Calculated properties

1. gamma2-Mn5Al8(11-20): r²SCAN vacuum work function 4.3 eV
2. Mg2Ni7 in C2/m, (001) surface: r²SCAN γ_surf 1.9 J/m²
3. hexagonal MnNiGa(0001): r²SCAN γ_surf 1.6 J/m²
4. Ni3(AsO4)2 in Cmce: r2SCAN+DMFT at 600 K, paramagnetic largest DMFT instantaneous local moment m_inst along the spin quantisation axis 1.91 μB, max. long-lived local moment mz (DMFT, PM phase) 1.88 μB, calculated energy gap of the paramagnetic state from dynamical mean-field theory 4.38 eV
5. Mn1 Sn1 in P6/mmm: r²SCAN bulk modulus K 63 GPa
6. Ba6ZrO8 in Fm-3m: QSGW lowest direct quasiparticle bandgap at the QSGW level 5.85 eV
7. LiAuSe2 in C2/m, (100) surface: r2SCAN+rVV10 vacuum work function 5.6 eV
8. Au4 Mg1 Pd4 in I4/mmm: r²SCAN bulk modulus K 156 GPa
9. TlCr3S5 in C2/m: r²SCAN calculated band gap 0.8 eV
10. Mg2CdO3 in P-3m1: AFQMC on cohesion (with the RPA's size correction) atomisation energy per atom calculated with AFQMC 4.45 eV atom⁻¹, ratio of the correlation contribution to the total cohesive energy 36.4 %
11. Cs1 I3 V1 in P63/mmc: r2SCAN+rVV10 mean atomic volume 38 Å³ per atom [expt.: volume 38.72 Å³/atom (diffraction)]
12. V4 Zn1 in I4/mmm: r²SCAN density 6.47 g cm⁻³, decomposition energy ΔEd (compound minus competing phases) 14 meV atom⁻¹, density of states at the Fermi level 0.99 per eV per atom
13. Li2Ta4O11 in R-3c: G0W0 with the Bethe-Salpeter equation (from r2SCAN) lowest zero-momentum exciton energy EX (G0W0/BSE) 4.91 eV, calculated exciton binding energy included in the optical gap 0.64 eV
14. Be1 Fe2 Ti3 in P4/mmm: r²SCAN heat of formation -0.2 eV atom⁻¹
15. Ho1 Pt5 Si1(112) in P4/mmm: r²SCAN vacuum work function 4.9 eV
16. ErInO3 in P63cm: HSE heat of formation -2.7 eV atom⁻¹
17. Sc1 Te5 in Cmcm: rev-vdW-DF2 mean atomic volume 33 Å³ per atom
18. Ho2Th in Immm, (031) surface: r²SCAN γ_surf 1.1 J/m²
19. vanadyl hydroxide in C2/c: r2SCAN+U+rVV10 density 3.35 g cm⁻³, decomposition energy ΔEd (compound minus competing phases) -3 meV atom⁻¹ [expt.: density 3.24 g/cm³ (duttonite, calculated from X-ray cell)]
20. ilmenite-type ZnTiO3 in R-3: r2SCAN+U+rVV10 calculated minimum direct band gap 3.59 eV [expt.: band gap 3.1 eV]
21. Ag1 As2 Ga3 Se2 in P-4m2: r²SCAN density 5.43 g cm⁻³, decomposition energy ΔEd (compound minus competing phases) 17 meV atom⁻¹, energy of cohesion 3.25 eV atom⁻¹
22. Mg2 Tb1(11-21) in P63/mmc: r²SCAN γ_surf 1.0 J/m²
23. sodium thioarsenate in I-43m: r²SCAN G 5 GPa, Young's modulus 15 GPa
24. CsPt2S3 in R-3m, (0001) surface: r²SCAN γ_surf 0.1 J/m²
25. Ga1 Si1 Ta3 in Cmmm: r²SCAN G 127 GPa, Young's modulus 318 GPa
26. Ruddlesden-Popper Sr3Mo2O7, u: 3.7, double counting: following, bands: r2scan, kelvin: 600: r2SCAN+DMFT at 600 K with U = 3.7 eV, paramagnetic DMFT gap in the paramagnetic phase 0.0 eV, max. long-lived local moment mz (DMFT, PM phase) 0.74 μB, largest DMFT instantaneous local moment m_inst along the spin quantisation axis 1.81 μB
27. Ce3 Co1 Ge3 in Imm2, double counting: following, bands: pbesol, kelvin: 600: PBEsol+DMFT at 600 K with no 4f levels on trivalent Ce magnetic-ion share of the DMFT DOS at the gap edge where that share is smaller (0 if gapless or if a wide band sets the gap) 0.00 %
28. Al3 Cr3 Li4 O16 Sb2 in Cm: r2SCAN+U bulk modulus K 170 GPa
29. Ga1 Ni1 Zr1 in P-62c: r²SCAN heat of formation -0.7 eV atom⁻¹
30. Be2 Cu1 Ga1 S4 in I-42m: AFQMC on cohesion (against r2SCAN) ΔE_coh (AFQMC − DFT) 0.01 eV atom⁻¹
31. CaAl4O7 in C2/c: diffusion Monte Carlo on cohesion (with LDA's fixed nodes, against r2SCAN) diffusion Monte Carlo correction to the cohesive energy -0.02 eV atom⁻¹
32. As1 Au1 O4 in C2/c: r²SCAN calculated band gap 2.4 eV